DFT (r2SCAN) run on La₂PTe [No. 123] finished: crystallographic density D_x = 5.832 g/cm^3, average nearest-neighbor distance = 3.140 Å, unit-cell edge length a = 4.448 Å, lattice parameter c = 6.281 Å, mean P-site bond distance (CN = 6) = 3.143 Å
rVV10 run on Li₂TeBr₆ [No. 148] finished: bulk elastic modulus = 18 GPa
DFT-PBEsol run on GaTa₃ [No. 123] (remark: doubtful) finished: mean Fermi velocity ⟨v_F⟩ = 4.188 10⁵ m/s
r2SCAN+SOC run on Ag₃YMg₂ [No. 123] finished: cell volume per atom = 19.9 Å3/atom
DFT (LDA) run on Lu2Si2Se7 [C2/m] (remark: doubtful: it includes the strain energy of another functional's geometry) finished: formation energy per atom = -0.81 eV per atom
DFT-PBEsol run on Hf2Mn3Fe [R-3m] finished: transverse elastic wave velocity in the polycrystal = 2.532 km s⁻¹, Debye temperature from elastic wave velocities = 355.0 K
DFT (r2SCAN) run on Pd₇V [No. 139], +2% [110] uniaxial strain finished: theoretical energy gap = 0.00 eV
rigid-ion Morse (force field) run on 2H-CuAlO2 [P63/mmc], +1.6% biaxial strain in the (10-10) plane, other dimensions held finished: total energy per atom referenced to zero strain = 8.611 meV atom⁻¹, mean in-plane stress σ_∥ (positive = tensile) = 8.302 GPa
SG4 run on Au3In [Pm-3m] finished: cell volume per atom = 17.8 Å3/atom [experiment: Au3In (Pmmn): volume = 17.98 Å³/atom (diffraction)]
DFT-PBEsol run on Li₂CsSb [No. 38] (remark: without LO-TO splitting) finished: highest optical phonon frequency at Γ = 410 cm-1
rev-vdW-DF2 run on CrSi2 [Fddd], +2% biaxial strain in the (001) plane finished: cell volume per atom = 12.1 Å3/atom [experiment: unstrained CrSi2 (P6422): volume = 12.02 Å³/atom (diffraction)]
DFT (r2SCAN) run on Lu₂SbO₂ [No. 139], using the La₂SbO₂ cell parameters finished: average nearest-neighbor distance = 2.572 Å, mean Lu-site bond distance (CN = 4) = 2.263 Å
DFT (r2SCAN) run on Ta2NbWRu2 [Cmmm], at 15 GPa finished: DOS within ~0.2 eV of E_F = 0.592 states/eV per atom
SevenNet-0 (machine-learned potential) run on Ti₃N [No. 167] finished: Hill-averaged shear modulus G_H = 46.66 GPa, VRH Young's modulus = 125.7 GPa, elastic constant C11 = 194.5 GPa, elastic constant C12 = 103.4 GPa, elastic constant C13 = 101.0 GPa, elastic constant C33 = 235.2 GPa
mBEEF run on Ga₂S₂Te [No. 109] finished: formation energy per atom = -0.65 eV per atom
WC run on SnCdAu₂S₃Te [No. 8] finished: cell volume per atom = 25.3 Å3/atom